{"compound": "Be1 Ge2 N4 Zn1", "space_group": "Pc", "system": "element: Ge", "method": "a learned potential, harmonic, on a structure that the potential relaxed and DFT didn't", "minimum optical mode frequency at Γ from a machine-learning force field (MLFF, imaginary modes negative) [cm⁻¹]": 146, "MLIP highest zone-center phonon frequency without the non-analytical correction [cm⁻¹]": 834, "minimum phonon frequency over cell-doubling q-points with a machine-learned interatomic potential (negative values denote imaginary frequencies) [cm⁻¹]": 113, "MLIP minimum phonon frequency ω_min (negative if imaginary, otherwise 0) [cm⁻¹]": 0, "maximum phonon frequency (machine-learning potential) [cm⁻¹]": 932, "average phonon frequency from a machine-learning interatomic potential [cm⁻¹]": 486}
{"compound": "Cu1 Te3 Tl2 Y1", "space_group": "R3m", "system": "element: Cu", "method": "PET-OMAD, harmonic (on a structure that the potential relaxed and DFT didn't)", "minimum optical mode frequency at Γ from a machine-learning force field (MLFF, imaginary modes negative) [cm⁻¹]": 35, "MLIP highest zone-center phonon frequency without the non-analytical correction [cm⁻¹]": 197, "minimum phonon frequency over cell-doubling q-points with a machine-learned interatomic potential (negative values denote imaginary frequencies) [cm⁻¹]": 20, "MLIP minimum phonon frequency ω_min (negative if imaginary, otherwise 0) [cm⁻¹]": 0, "maximum phonon frequency (machine-learning potential) [cm⁻¹]": 210, "average phonon frequency from a machine-learning interatomic potential [cm⁻¹]": 87}
{"compound": "Cs2 Na1 S4 Sb1", "space_group": "I-42m", "method": "a learned potential, harmonic, on a structure that the potential relaxed and DFT didn't", "minimum optical mode frequency at Γ from a machine-learning force field (MLFF, imaginary modes negative) [cm⁻¹]": 42, "MLIP highest zone-center phonon frequency without the non-analytical correction [cm⁻¹]": 381, "minimum phonon frequency over cell-doubling q-points with a machine-learned interatomic potential (negative values denote imaginary frequencies) [cm⁻¹]": 9, "MLIP minimum phonon frequency ω_min (negative if imaginary, otherwise 0) [cm⁻¹]": 0, "maximum phonon frequency (machine-learning potential) [cm⁻¹]": 398, "average phonon frequency from a machine-learning interatomic potential [cm⁻¹]": 159}
{"compound": "KNaAl2B2O7", "space_group": "P321", "method": "a learned potential, harmonic, on a structure that the potential relaxed and DFT didn't", "minimum optical mode frequency at Γ from a machine-learning force field (MLFF, imaginary modes negative) [cm⁻¹]": -52, "MLIP highest zone-center phonon frequency without the non-analytical correction [cm⁻¹]": 1413, "minimum phonon frequency over cell-doubling q-points with a machine-learned interatomic potential (negative values denote imaginary frequencies) [cm⁻¹]": -77, "MLIP minimum phonon frequency ω_min (negative if imaginary, otherwise 0) [cm⁻¹]": -77, "maximum phonon frequency (machine-learning potential) [cm⁻¹]": 1426}
{"compound": "As1 Cd1 In4 Rb2", "space_group": "P4mm", "method": "PET-MAD, harmonic (on a structure that the potential relaxed and DFT didn't)", "minimum optical mode frequency at Γ from a machine-learning force field (MLFF, imaginary modes negative) [cm⁻¹]": 15, "MLIP highest zone-center phonon frequency without the non-analytical correction [cm⁻¹]": 174, "minimum phonon frequency over cell-doubling q-points with a machine-learned interatomic potential (negative values denote imaginary frequencies) [cm⁻¹]": 10, "MLIP minimum phonon frequency ω_min (negative if imaginary, otherwise 0) [cm⁻¹]": 0, "maximum phonon frequency (machine-learning potential) [cm⁻¹]": 174, "average phonon frequency from a machine-learning interatomic potential [cm⁻¹]": 87}
{"compound": "Ag1 Al1 Be3 S5", "space_group": "R3m", "method": "a learned potential, harmonic, on a structure that the potential relaxed and DFT didn't", "minimum optical mode frequency at Γ from a machine-learning force field (MLFF, imaginary modes negative) [cm⁻¹]": -21, "MLIP highest zone-center phonon frequency without the non-analytical correction [cm⁻¹]": 642, "minimum phonon frequency over cell-doubling q-points with a machine-learned interatomic potential (negative values denote imaginary frequencies) [cm⁻¹]": -22, "MLIP minimum phonon frequency ω_min (negative if imaginary, otherwise 0) [cm⁻¹]": -22, "maximum phonon frequency (machine-learning potential) [cm⁻¹]": 674}
{"compound": "Cu1 Sb2 Y1", "space_group": "P4/nmm", "system": "element: Sb", "method": "a learned potential, harmonic, on a structure that the potential relaxed and DFT didn't", "minimum optical mode frequency at Γ from a machine-learning force field (MLFF, imaginary modes negative) [cm⁻¹]": 49, "MLIP highest zone-center phonon frequency without the non-analytical correction [cm⁻¹]": 186, "minimum phonon frequency over cell-doubling q-points with a machine-learned interatomic potential (negative values denote imaginary frequencies) [cm⁻¹]": 32, "MLIP minimum phonon frequency ω_min (negative if imaginary, otherwise 0) [cm⁻¹]": 0, "maximum phonon frequency (machine-learning potential) [cm⁻¹]": 191, "average phonon frequency from a machine-learning interatomic potential [cm⁻¹]": 124}
{"compound": "Li2 Nb1 Si1", "space_group": "I4/mmm", "method": "PET-MAD, harmonic, on a structure that the potential relaxed and DFT didn't", "minimum optical mode frequency at Γ from a machine-learning force field (MLFF, imaginary modes negative) [cm⁻¹]": 103, "MLIP highest zone-center phonon frequency without the non-analytical correction [cm⁻¹]": 433, "minimum phonon frequency over cell-doubling q-points with a machine-learned interatomic potential (negative values denote imaginary frequencies) [cm⁻¹]": -114, "MLIP minimum phonon frequency ω_min (negative if imaginary, otherwise 0) [cm⁻¹]": -114, "maximum phonon frequency (machine-learning potential) [cm⁻¹]": 448}
{"compound": "H4 Ir2 La1 Th1", "space_group": "Amm2", "system": "element: H", "method": "PET-MAD, harmonic (on a structure that the potential relaxed and DFT didn't)", "minimum optical mode frequency at Γ from a machine-learning force field (MLFF, imaginary modes negative) [cm⁻¹]": 83, "MLIP highest zone-center phonon frequency without the non-analytical correction [cm⁻¹]": 1705, "minimum phonon frequency over cell-doubling q-points with a machine-learned interatomic potential (negative values denote imaginary frequencies) [cm⁻¹]": 44, "MLIP minimum phonon frequency ω_min (negative if imaginary, otherwise 0) [cm⁻¹]": 0, "maximum phonon frequency (machine-learning potential) [cm⁻¹]": 1748, "average phonon frequency from a machine-learning interatomic potential [cm⁻¹]": 622}
{"compound": "Na3 O4 P1", "space_group": "Cc", "method": "a learned potential, harmonic, on a structure that the potential relaxed and DFT didn't", "minimum optical mode frequency at Γ from a machine-learning force field (MLFF, imaginary modes negative) [cm⁻¹]": -64, "MLIP highest zone-center phonon frequency without the non-analytical correction [cm⁻¹]": 1088, "minimum phonon frequency over cell-doubling q-points with a machine-learned interatomic potential (negative values denote imaginary frequencies) [cm⁻¹]": -32, "MLIP minimum phonon frequency ω_min (negative if imaginary, otherwise 0) [cm⁻¹]": -64, "maximum phonon frequency (machine-learning potential) [cm⁻¹]": 1125}
{"compound": "CsCu3Se2", "space_group": "P-3m1", "system": "element: Cu", "method": "PET-OMAD, harmonic (on a structure that the potential relaxed and DFT didn't)", "minimum optical mode frequency at Γ from a machine-learning force field (MLFF, imaginary modes negative) [cm⁻¹]": 54, "MLIP highest zone-center phonon frequency without the non-analytical correction [cm⁻¹]": 337, "minimum phonon frequency over cell-doubling q-points with a machine-learned interatomic potential (negative values denote imaginary frequencies) [cm⁻¹]": 22, "MLIP minimum phonon frequency ω_min (negative if imaginary, otherwise 0) [cm⁻¹]": 0, "maximum phonon frequency (machine-learning potential) [cm⁻¹]": 340, "average phonon frequency from a machine-learning interatomic potential [cm⁻¹]": 125}
{"compound": "Au3 La1 Pt2", "space_group": "Imm2", "system": "element: La", "method": "PET-MAD, harmonic (on a structure that the potential relaxed and DFT didn't)", "minimum optical mode frequency at Γ from a machine-learning force field (MLFF, imaginary modes negative) [cm⁻¹]": 37, "MLIP highest zone-center phonon frequency without the non-analytical correction [cm⁻¹]": 211, "minimum phonon frequency over cell-doubling q-points with a machine-learned interatomic potential (negative values denote imaginary frequencies) [cm⁻¹]": 29, "MLIP minimum phonon frequency ω_min (negative if imaginary, otherwise 0) [cm⁻¹]": 0, "maximum phonon frequency (machine-learning potential) [cm⁻¹]": 211, "average phonon frequency from a machine-learning interatomic potential [cm⁻¹]": 91}
{"compound": "Ba2 O1 Pt1", "space_group": "I4/mcm", "method": "PET-MAD, harmonic (on a structure that the potential relaxed and DFT didn't)", "minimum optical mode frequency at Γ from a machine-learning force field (MLFF, imaginary modes negative) [cm⁻¹]": -48, "MLIP highest zone-center phonon frequency without the non-analytical correction [cm⁻¹]": 419, "minimum phonon frequency over cell-doubling q-points with a machine-learned interatomic potential (negative values denote imaginary frequencies) [cm⁻¹]": -46, "MLIP minimum phonon frequency ω_min (negative if imaginary, otherwise 0) [cm⁻¹]": -50, "maximum phonon frequency (machine-learning potential) [cm⁻¹]": 420}
{"compound": "ordered MgIn0.5Ga0.5", "space_group": "Fm-3m", "method": "a learned potential, harmonic, on a structure that the potential relaxed and DFT didn't", "minimum optical mode frequency at Γ from a machine-learning force field (MLFF, imaginary modes negative) [cm⁻¹]": 78, "MLIP highest zone-center phonon frequency without the non-analytical correction [cm⁻¹]": 185, "minimum phonon frequency over cell-doubling q-points with a machine-learned interatomic potential (negative values denote imaginary frequencies) [cm⁻¹]": -22, "MLIP minimum phonon frequency ω_min (negative if imaginary, otherwise 0) [cm⁻¹]": -22, "maximum phonon frequency (machine-learning potential) [cm⁻¹]": 220}
{"compound": "AgSb5S8", "space_group": "P-1", "method": "a learned potential, harmonic, on a structure that the potential relaxed and DFT didn't", "minimum optical mode frequency at Γ from a machine-learning force field (MLFF, imaginary modes negative) [cm⁻¹]": 19, "MLIP highest zone-center phonon frequency without the non-analytical correction [cm⁻¹]": 340, "minimum phonon frequency over cell-doubling q-points with a machine-learned interatomic potential (negative values denote imaginary frequencies) [cm⁻¹]": 9, "MLIP minimum phonon frequency ω_min (negative if imaginary, otherwise 0) [cm⁻¹]": 0, "maximum phonon frequency (machine-learning potential) [cm⁻¹]": 362, "average phonon frequency from a machine-learning interatomic potential [cm⁻¹]": 168}
{"compound": "two-layer pseudowollastonite (CaSiO3)", "space_group": "C2/c", "method": "a learned potential, harmonic, on a structure that the potential relaxed and DFT didn't", "minimum optical mode frequency at Γ from a machine-learning force field (MLFF, imaginary modes negative) [cm⁻¹]": 89, "MLIP highest zone-center phonon frequency without the non-analytical correction [cm⁻¹]": 1189, "minimum phonon frequency over cell-doubling q-points with a machine-learned interatomic potential (negative values denote imaginary frequencies) [cm⁻¹]": 70, "MLIP minimum phonon frequency ω_min (negative if imaginary, otherwise 0) [cm⁻¹]": 0, "maximum phonon frequency (machine-learning potential) [cm⁻¹]": 1200, "average phonon frequency from a machine-learning interatomic potential [cm⁻¹]": 459}
{"compound": "AgReO4", "space_group": "P21/c", "experiment": "AgReO4 (I41/a): highest zone-centre phonon 943 cm⁻¹ (powder, Raman)", "method": "a learned potential, harmonic, on a structure that the potential relaxed and DFT didn't", "minimum optical mode frequency at Γ from a machine-learning force field (MLFF, imaginary modes negative) [cm⁻¹]": -19, "MLIP highest zone-center phonon frequency without the non-analytical correction [cm⁻¹]": 988, "minimum phonon frequency over cell-doubling q-points with a machine-learned interatomic potential (negative values denote imaginary frequencies) [cm⁻¹]": -17, "MLIP minimum phonon frequency ω_min (negative if imaginary, otherwise 0) [cm⁻¹]": -19, "maximum phonon frequency (machine-learning potential) [cm⁻¹]": 993}
{"compound": "Y6B7F6", "space_group": "Amm2", "method": "a learned potential, harmonic, on a structure that the potential relaxed and DFT didn't", "minimum optical mode frequency at Γ from a machine-learning force field (MLFF, imaginary modes negative) [cm⁻¹]": -23, "MLIP highest zone-center phonon frequency without the non-analytical correction [cm⁻¹]": 1369, "minimum phonon frequency over cell-doubling q-points with a machine-learned interatomic potential (negative values denote imaginary frequencies) [cm⁻¹]": -12, "MLIP minimum phonon frequency ω_min (negative if imaginary, otherwise 0) [cm⁻¹]": -23, "maximum phonon frequency (machine-learning potential) [cm⁻¹]": 1379}
{"compound": "NaBiTi2O6", "space_group": "P21/m", "method": "a learned potential, harmonic, on a structure that the potential relaxed and DFT didn't", "minimum optical mode frequency at Γ from a machine-learning force field (MLFF, imaginary modes negative) [cm⁻¹]": -165, "MLIP highest zone-center phonon frequency without the non-analytical correction [cm⁻¹]": 819, "minimum phonon frequency over cell-doubling q-points with a machine-learned interatomic potential (negative values denote imaginary frequencies) [cm⁻¹]": -108, "MLIP minimum phonon frequency ω_min (negative if imaginary, otherwise 0) [cm⁻¹]": -165, "maximum phonon frequency (machine-learning potential) [cm⁻¹]": 819}
{"compound": "Cd5 Y1", "space_group": "P6/mmm", "system": "element: Y", "method": "PET-MAD, harmonic, on a structure that the potential relaxed and DFT didn't", "minimum optical mode frequency at Γ from a machine-learning force field (MLFF, imaginary modes negative) [cm⁻¹]": -29, "MLIP highest zone-center phonon frequency without the non-analytical correction [cm⁻¹]": 195, "minimum phonon frequency over cell-doubling q-points with a machine-learned interatomic potential (negative values denote imaginary frequencies) [cm⁻¹]": -38, "MLIP minimum phonon frequency ω_min (negative if imaginary, otherwise 0) [cm⁻¹]": -38, "maximum phonon frequency (machine-learning potential) [cm⁻¹]": 215}
{"compound": "Cl2 Th1", "space_group": "R-3m", "method": "PET-MAD, harmonic (on a structure that the potential relaxed and DFT didn't)", "minimum optical mode frequency at Γ from a machine-learning force field (MLFF, imaginary modes negative) [cm⁻¹]": 152, "MLIP highest zone-center phonon frequency without the non-analytical correction [cm⁻¹]": 269, "minimum phonon frequency over cell-doubling q-points with a machine-learned interatomic potential (negative values denote imaginary frequencies) [cm⁻¹]": 10, "MLIP minimum phonon frequency ω_min (negative if imaginary, otherwise 0) [cm⁻¹]": 0, "maximum phonon frequency (machine-learning potential) [cm⁻¹]": 271, "average phonon frequency from a machine-learning interatomic potential [cm⁻¹]": 150}
{"compound": "As1 Cl3 Sr3", "space_group": "Pm-3m", "system": "element: Sr", "method": "a learned potential, harmonic, on a structure that the potential relaxed and DFT didn't", "minimum optical mode frequency at Γ from a machine-learning force field (MLFF, imaginary modes negative) [cm⁻¹]": 62, "MLIP highest zone-center phonon frequency without the non-analytical correction [cm⁻¹]": 189, "minimum phonon frequency over cell-doubling q-points with a machine-learned interatomic potential (negative values denote imaginary frequencies) [cm⁻¹]": 42, "MLIP minimum phonon frequency ω_min (negative if imaginary, otherwise 0) [cm⁻¹]": 0, "maximum phonon frequency (machine-learning potential) [cm⁻¹]": 237, "average phonon frequency from a machine-learning interatomic potential [cm⁻¹]": 124}
{"compound": "Li8 Sb3", "space_group": "Immm", "method": "a learned potential, harmonic, on a structure that the potential relaxed and DFT didn't", "minimum optical mode frequency at Γ from a machine-learning force field (MLFF, imaginary modes negative) [cm⁻¹]": 68, "MLIP highest zone-center phonon frequency without the non-analytical correction [cm⁻¹]": 385, "minimum phonon frequency over cell-doubling q-points with a machine-learned interatomic potential (negative values denote imaginary frequencies) [cm⁻¹]": 42, "MLIP minimum phonon frequency ω_min (negative if imaginary, otherwise 0) [cm⁻¹]": 0, "maximum phonon frequency (machine-learning potential) [cm⁻¹]": 396, "average phonon frequency from a machine-learning interatomic potential [cm⁻¹]": 229}
{"compound": "Ba1 Bi1 Cs2 H1", "space_group": "P4mm", "system": "element: Ba", "method": "PET-MAD, harmonic (on a structure that the potential relaxed and DFT didn't)", "minimum optical mode frequency at Γ from a machine-learning force field (MLFF, imaginary modes negative) [cm⁻¹]": 34, "MLIP highest zone-center phonon frequency without the non-analytical correction [cm⁻¹]": 846, "minimum phonon frequency over cell-doubling q-points with a machine-learned interatomic potential (negative values denote imaginary frequencies) [cm⁻¹]": -15, "MLIP minimum phonon frequency ω_min (negative if imaginary, otherwise 0) [cm⁻¹]": -15, "maximum phonon frequency (machine-learning potential) [cm⁻¹]": 899}
{"compound": "MoO3", "space_group": "P21/m", "experiment": "MoO3 (Pnma): highest zone-centre phonon 1004 cm⁻¹ (298 K, b_u Mo-O1 stretch, infrared spectroscopy)", "method": "a learned potential, harmonic, on a structure that the potential relaxed and DFT didn't", "minimum optical mode frequency at Γ from a machine-learning force field (MLFF, imaginary modes negative) [cm⁻¹]": 31, "MLIP highest zone-center phonon frequency without the non-analytical correction [cm⁻¹]": 1039, "minimum phonon frequency over cell-doubling q-points with a machine-learned interatomic potential (negative values denote imaginary frequencies) [cm⁻¹]": 20, "MLIP minimum phonon frequency ω_min (negative if imaginary, otherwise 0) [cm⁻¹]": 0, "maximum phonon frequency (machine-learning potential) [cm⁻¹]": 1040, "average phonon frequency from a machine-learning interatomic potential [cm⁻¹]": 410}
{"compound": "KMg2Cd2As3", "space_group": "R-3m", "system": "element: K", "method": "PET-MAD, harmonic (on a structure that the potential relaxed and DFT didn't)", "minimum optical mode frequency at Γ from a machine-learning force field (MLFF, imaginary modes negative) [cm⁻¹]": 47, "MLIP highest zone-center phonon frequency without the non-analytical correction [cm⁻¹]": 334, "minimum phonon frequency over cell-doubling q-points with a machine-learned interatomic potential (negative values denote imaginary frequencies) [cm⁻¹]": 27, "MLIP minimum phonon frequency ω_min (negative if imaginary, otherwise 0) [cm⁻¹]": 0, "maximum phonon frequency (machine-learning potential) [cm⁻¹]": 334, "average phonon frequency from a machine-learning interatomic potential [cm⁻¹]": 147}
{"compound": "N1 Sr2 Tl1", "space_group": "R-3m", "system": "element: Tl", "method": "a learned potential, harmonic, on a structure that the potential relaxed and DFT didn't", "minimum optical mode frequency at Γ from a machine-learning force field (MLFF, imaginary modes negative) [cm⁻¹]": 33, "MLIP highest zone-center phonon frequency without the non-analytical correction [cm⁻¹]": 406, "minimum phonon frequency over cell-doubling q-points with a machine-learned interatomic potential (negative values denote imaginary frequencies) [cm⁻¹]": -26, "MLIP minimum phonon frequency ω_min (negative if imaginary, otherwise 0) [cm⁻¹]": -32, "maximum phonon frequency (machine-learning potential) [cm⁻¹]": 435}
{"compound": "Cu3 S3 Sb1", "space_group": "R3m", "system": "element: Cu", "method": "PET-OMAD, harmonic (on a structure that the potential relaxed and DFT didn't)", "minimum optical mode frequency at Γ from a machine-learning force field (MLFF, imaginary modes negative) [cm⁻¹]": 59, "MLIP highest zone-center phonon frequency without the non-analytical correction [cm⁻¹]": 379, "minimum phonon frequency over cell-doubling q-points with a machine-learned interatomic potential (negative values denote imaginary frequencies) [cm⁻¹]": 34, "MLIP minimum phonon frequency ω_min (negative if imaginary, otherwise 0) [cm⁻¹]": 0, "maximum phonon frequency (machine-learning potential) [cm⁻¹]": 392, "average phonon frequency from a machine-learning interatomic potential [cm⁻¹]": 191}
{"compound": "Cu1 S1 Tl1", "space_group": "P4/nmm", "system": "element: Cu", "method": "a learned potential, harmonic, on a structure that the potential relaxed and DFT didn't", "minimum optical mode frequency at Γ from a machine-learning force field (MLFF, imaginary modes negative) [cm⁻¹]": 36, "MLIP highest zone-center phonon frequency without the non-analytical correction [cm⁻¹]": 270, "minimum phonon frequency over cell-doubling q-points with a machine-learned interatomic potential (negative values denote imaginary frequencies) [cm⁻¹]": 21, "MLIP minimum phonon frequency ω_min (negative if imaginary, otherwise 0) [cm⁻¹]": 0, "maximum phonon frequency (machine-learning potential) [cm⁻¹]": 271, "average phonon frequency from a machine-learning interatomic potential [cm⁻¹]": 116}
{"compound": "Ga1 In1 Sr1 Te4", "space_group": "I-4", "system": "element: Sr", "method": "PET-MAD, harmonic (on a structure that the potential relaxed and DFT didn't)", "minimum optical mode frequency at Γ from a machine-learning force field (MLFF, imaginary modes negative) [cm⁻¹]": 53, "MLIP highest zone-center phonon frequency without the non-analytical correction [cm⁻¹]": 206, "minimum phonon frequency over cell-doubling q-points with a machine-learned interatomic potential (negative values denote imaginary frequencies) [cm⁻¹]": 30, "MLIP minimum phonon frequency ω_min (negative if imaginary, otherwise 0) [cm⁻¹]": 0, "maximum phonon frequency (machine-learning potential) [cm⁻¹]": 217, "average phonon frequency from a machine-learning interatomic potential [cm⁻¹]": 105}
{"compound": "ordered YSn0.75Si0.25", "space_group": "Amm2", "method": "PET-OMAD, harmonic, on a structure that the potential relaxed and DFT didn't", "minimum optical mode frequency at Γ from a machine-learning force field (MLFF, imaginary modes negative) [cm⁻¹]": 69, "MLIP highest zone-center phonon frequency without the non-analytical correction [cm⁻¹]": 268, "minimum phonon frequency over cell-doubling q-points with a machine-learned interatomic potential (negative values denote imaginary frequencies) [cm⁻¹]": 35, "MLIP minimum phonon frequency ω_min (negative if imaginary, otherwise 0) [cm⁻¹]": 0, "maximum phonon frequency (machine-learning potential) [cm⁻¹]": 271, "average phonon frequency from a machine-learning interatomic potential [cm⁻¹]": 141}
{"compound": "KTh2Nb3O12", "space_group": "Cmc21", "method": "PET-MAD, harmonic, on a structure that the potential relaxed and DFT didn't", "minimum optical mode frequency at Γ from a machine-learning force field (MLFF, imaginary modes negative) [cm⁻¹]": 23, "MLIP highest zone-center phonon frequency without the non-analytical correction [cm⁻¹]": 845, "minimum phonon frequency over cell-doubling q-points with a machine-learned interatomic potential (negative values denote imaginary frequencies) [cm⁻¹]": -35, "MLIP minimum phonon frequency ω_min (negative if imaginary, otherwise 0) [cm⁻¹]": -35, "maximum phonon frequency (machine-learning potential) [cm⁻¹]": 858}